Calculated properties

According to HSE06, hexagonal aluminum diboride in P6/mmm, hexagonal has a cell volume per atom of 8.5 Å3/atom. According to PBEsol, Nb5In in P-62m has a cell volume per atom of 18.3 Å3/atom. According to PBEsol, KPS2 in P-3m1 has a cell volume per atom of 20.7 Å3/atom. According to PBEsol, tetragonal HfNi3Zn4 in I4/mmm, tetragonal has a cell volume per atom of 13.2 Å3/atom. At the HSE06 level, trigonal AuNiSbSn in P3m1, trigonal shows a cell volume per atom of 19.7 Å3/atom. According to GFN1-xTB (tight binding), tetragonal indium(III) arsenide in P42/mnm, tetragonal has a cell volume per atom of 29.9 Å3/atom. In experiments on InAs (F-43m), the volume is 27.79 Å³/atom (diffraction). According to r2SCAN, orthorhombic MoTi in Imma, orthorhombic has a cell volume per atom of 16.0 Å3/atom. At the vdW-DF-cx level, KRb3AuICl2 in Pm shows a cell volume per atom of 39.1 Å3/atom.